DFT results

Within DFT-HSE06, Ni7PtSn8 (space group P-3m1) is found to have a volume per atom of 17.3 Å^3/atom.

Ti2W2C3 (space group R-3m) was studied in PET-OMat-S (machine-learned potential), where its ΔEf equals -0.29 eV atom⁻¹.

ReRu3Co2 (space group Amm2) was studied in DFT-r2SCAN, where its density of states within about 0.2 eV of the Fermi energy equals 0.956 states/eV per atom.

AsS2 (space group C2) was studied in DFT (LDA) (remark: doubtful: it includes the strain energy of another functional's geometry), where its ΔEf equals -0.16 eV atom⁻¹.

Within rev-vdW-DF2, MnFeS2 (space group P-4m2) (remark: doubtful) is found to have a net magnetization of 0.30 μB per atom.

Within DFT-PBEsol, CrNi3S4 (space group P-43m) is found to have a density of states within about 0.2 eV of the Fermi energy of 1.060 states/eV per atom, a spin polarisation in the vicinity of the Fermi level of -8.76 %, a Voigt–Reuss–Hill shear modulus of 10.49 GPa, a VRH Young's modulus of 29.84 GPa, a second-order elastic constant C11 of 123.1 GPa and a second-order elastic constant C12 of 34.42 GPa.

Within DFT-PBEsol, Ag7Pt (space group C2/m) is found to have a wavenumber of the lowest-lying optical phonon at the Brillouin zone centre (negative if imaginary) of 58.97 cm⁻¹.

RuP4 (space group C2221) was studied in BLYP, where its volume per atom equals 17.0 Å^3/atom. Experimentally, RuP4 (P-1) has a volume of 15.44 Å³/atom (diffraction).